Calculated properties

compound	symmetry	case	theory	remark	result	measured
Fe3CoAl4	No. 123	at 8 GPa	WC	-	net magnetic moment 0.22 μB/atom	-
Zn3SiSe2F6	No. 164	-	r²SCAN+D3(BJ)	-	hole mass (harmonic mean over directions) 1.637 m_e	-
Lu2ZnPtO6	No. 12	-	TASK	-	calculated smallest direct gap 2.491 eV	-
CaMgCo2Si2	No. 164	at 9 GPa	SCAN+rVV10	-	largest spin moment on one atom 0.588 μB	-
NbVN2	Pmm2	-	DFT-PBEsol	without LO-TO splitting	highest zone-center phonon frequency 632 cm-1	-
ScCu4Cd	No. 216	-	DFT-PBEsol	-	density of states within about 0.2 eV of the Fermi level 0.512 states/eV per atom; shear modulus (Hill average) 62.58 GPa; Young's modulus (Hill average) 161.7 GPa; elastic constant C11 196.6 GPa; elastic constant C12 95.98 GPa; elastic constant C44 72.41 GPa	-
Pt2Pd3Ni3	No. 47	-	HISS	doubtful: the cell isn't fully relaxed	density of states within about 0.2 eV of the Fermi level 0.397 states/eV per atom; spin polarisation near the Fermi level -50.27 %; largest spin moment on one atom 1.468 μB	-
La2ZrO2	I4/mmm	-	PBEsol+U+SOC	-	density of states within about 0.2 eV of the Fermi level 1.564 states/eV per atom	-
SrRuFeO6	No. 163	-3% biaxial strain in the (0001) plane	hybrid DFT (HSE06)	doubtful: two programs disagree under PBEsol	energy relative to the unstrained cell 20.32 meV/atom	-
Ti2RuNiBi2	No. 122	-	hybrid DFT (HSE06)	-	mean electron effective mass 0.74 m_e	-
Mg2SiO4	I4/mmm	-	DFT (r2SCAN)	-	volume 9.1 Å³/atom	Mg2SiO4 (Pnma): volume 10.31 Å³/atom (77 K, diffraction)
TiAl2	I41/amd	at 5 GPa	SOGGA	-	calculated band gap 0.00 eV	-
LiBa2CuSb2	No. 187	-	PET-OMat-S (machine-learned potential)	-	shear modulus (Hill average) 25.12 GPa; Young's modulus (Hill average) 61.38 GPa; elastic constant C11 76.46 GPa; elastic constant C12 19.62 GPa; elastic constant C13 21.76 GPa; elastic constant C33 54.82 GPa	-
FeCoPt2Ni2	No. 187	at 4 GPa	DFT-PBEsol	-	density of states within about 0.2 eV of the Fermi level 0.839 states/eV per atom; spin polarisation near the Fermi level -64.62 %; largest spin moment on one atom 2.850 μB	-
MnSe	P-3m1	-2% biaxial strain in the (0001) plane	LDA (VWN)	-	net magnetic moment 0.00 μB/atom	-
C8H18N2Te4	C2/m	at 2 GPa	rVV10	-	hole mass (harmonic mean over directions) 1.949 m_e	-